When CsRbCu2Hf2N4 (I-42m) (+1.5% biaxial strain in the (001) plane) is calculated with PBEsol (remark: doubtful: the gap is so narrow that the bands may be crossed or inverted), the theoretical smallest direct gap is 0.661 eV.

We ran WC on Al2PAs (R3m) (at 1 GPa) and found that its theoretical smallest direct gap is 2.069 eV.

We ran LDA on Cd5ZnS5Se (P2) and found that its theoretical smallest direct gap is 0.829 eV.

When hexagonal La2O3 (P-3m1) is calculated with LDA (VWN), the theoretical smallest direct gap is 3.823 eV. Experimentally, La2O3 (C-form, Ia-3) has an optical gap of 5.6 eV (film, onset of strong absorption, UV absorption edge).

We ran HSE06@PBE on GaBO2Se (Cc) (on the lattice of GaBO2Te) and found that its theoretical smallest direct gap is 2.321 eV.

When MgZn4O5 (C2/m) (-0.5% biaxial strain in the (001) plane) is calculated with PBEsol, the theoretical smallest direct gap is 1.688 eV. Measurements on Zn0.8Mg0.2O (alloy, Fm-3m) find a smallest direct gap of 4.73 eV (film, abstract says band gap).

We ran GW (G0W0@PBE) on YInAl2O6 (P-3m1) (on the lattice of ScInAl2O6) and found that its theoretical smallest direct gap is 5.355 eV.

When BaMgMoWO8 (I-4) is calculated with PBE, the theoretical smallest direct gap is 3.300 eV.

We ran HSE06@PBE on Sn5Ge3O8 (P4mm) (P4mm order with 17% unlike pairs) and found that its theoretical smallest direct gap is 1.284 eV.

We ran PBEsol on In2TeS (Fmmm) (+3% biaxial strain in the (010) plane) (remark: doubtful: the gap is so narrow that the bands may be crossed or inverted) and found that its theoretical smallest direct gap is 0.054 eV.

When Mo2Se3Te (P3m1) (+1.2% biaxial strain in the (0001) plane) is calculated with PBE+D3(BJ), the theoretical smallest direct gap is 0.732 eV. Measurements on Mo2Se3Te (alloy, P63/mmc) find an optical gap of 1.42 eV (1 layer, photoluminescence peak).

We ran HSE06@PBE on PbHgSe2 (Cm) and found that its theoretical smallest direct gap is 1.452 eV.

We ran PBEsol on TiWO5 (I4mm) and found that its theoretical smallest direct gap is 0.673 eV.

When HfSnO4 (Cmmm) is calculated with GW (G0W0@PBE), the theoretical smallest direct gap is 3.691 eV.

When GaAl5N6 (Cm) is calculated with PBE0@PBE, the theoretical smallest direct gap is 5.545 eV.

When rock-salt sodium fluoride (Fm-3m) is calculated with r²SCAN, the theoretical smallest direct gap is 6.914 eV. When NaF (Fm-3m) is measured, the band gap is 11.9 eV.